When alpha-germanium monoselenide is calculated with derived from perturbation theory for the dielectric response (r²SCAN), the birefringence within the layers is 0.049.

We ran DFT-r2SCAN on wurtzite cadmium(II) sulfide and found that its density is 4.72 g/cm³, its energy above competing phases is -416 meV/atom and its cohesive energy is 2.82 eV/atom. As measured, it has a density of 4.82 g/cm³ (greenockite, hexagonal) and a cohesive energy of 132 kcal/mol.

When AcCsGeTe4 (space group P2_1) is calculated with DFT-r2SCAN, the volume is 42 Å³/atom.

When CsCl-type CdLa (spin-paired calculation) is calculated with DFT-r2SCAN, the density is 6.87 g/cm³, the cohesive energy is 2.87 eV/atom and the states at Fermi level is 1.339 per eV per atom.

We ran DFT-r2SCAN on uranium mononitride (UN) (space group R-3m) and found that its largest atomic moment is 1.55 μB, its magnetisation is 0.00 T, its size of the spin polarisation at Fermi level is 0.0 % and its lead of parallel spins over the best other order is -16 meV per magnetic atom. In experiments on UN (phase not stated), the ordered moment is 0.75 μB (for U, 12 K, neutron diffraction).

We ran vdW-DF3-opt2 on Ge3PbTe4 (space group R3m) and found that its volume is 29 Å³/atom.

When antiperovskite AsMg3N (space group Pm-3m) is calculated with DFT-HSE06 (remark: without LO-TO splitting), the highest zone-center phonon is 558 cm-1.

We ran G0W0@r²SCAN on yttrium chloride (Y3Cl7) (space group P3m1) (start: r²SCAN) and found that its least direct gap by G0W0 from r2SCAN is 2.62 eV and its excess of the least direct gap over the band gap by G0W0 from r2SCAN is 0.16 eV.

When NbO2Cl (space group Ama2) is calculated with optB86b-vdW, the theoretical least direct gap is 2.07 eV.

We ran r²SCAN, of the electrons alone on GeHf2I4N2 (space group Amm2) and found that its birefringence is 0.670 and its refractive index is 2.520.

We ran DFT-r2SCAN on LiNbO3-type zinc metagermanate (space group R3c) and found that its formation energy is -1.7 eV/atom.

When pyrite-type platinum diarsenide is calculated with DFT-r2SCAN, the bulk modulus is 153 GPa. As measured, it has a bulk modulus of 224 GPa (cubic pyrite, powder, synchrotron X-ray diffraction in diamond anvil cell).

When CaGeO5Ti (space group Cc) is calculated with DFT-r2SCAN, the density is 4.12 g/cm³, the energy above competing phases is -16 meV/atom and the cohesive energy is 5.97 eV/atom.

We ran DFT-r2SCAN on barium lanthanum indium telluride (BaLaInTe3) (space group C2/m) and found that its electron effective mass is 0.64 m_e.

When NaZnPS4 (space group I-4) is calculated with DFT-HSE06, the theoretical band gap is 4.3 eV.

When ThSnSe (space group P4/nmm) is calculated with DFT-r2SCAN, the magnetic moment is 0.0 μB/atom.